Pt4CoAl3 in No. 156 by GGA-PBEsol -> volume 14 Å³/atom
zinc-blende PbTe in F-43m by GFN1-xTB (tight binding) -> volume 44 Å³/atom [lab value: PbTe (Fm-3m): volume 33.61 Å³/atom (298 K, diffraction)]
SnGeC4 in No. 156 by LAK -> volume 12 Å³/atom
InTe in Pm-3m by MACE-MPA-0 (machine-learned potential) -> volume 29 Å³/atom [lab value: InTe (Fm-3m): volume 29.22 Å³/atom (diffraction)]
PbTi2SnSe6 in No. 123 by GGA-PBE -> volume 25 Å³/atom
Ge2SbGaTe5 in No. 156, biaxial ε∥ = +0.75%, (0001) plane by rev-vdW-DF2 -> volume 28 Å³/atom
HgPbS2 in No. 187 by rev-vdW-DF2 -> volume 33 Å³/atom
Mn2SeTe in No. 187, -1.2% axial strain in the [0001] direction by GGA-PBEsol -> volume 19 Å³/atom
Hf2Sn2S5Se3 in No. 6 by DFT-LDA -> volume 22 Å³/atom
Ru2Cu3Al3 in P-6m2 by GGA-PBE -> volume 15 Å³/atom
Ga4AsP3 in No. 215 by SevenNet-0 (machine-learned potential) -> volume 21 Å³/atom
wurtzite GaN in No. 186 by GGA-PBEsol -> volume 11 Å³/atom [lab value: volume 11.52 Å³/atom (diffraction)]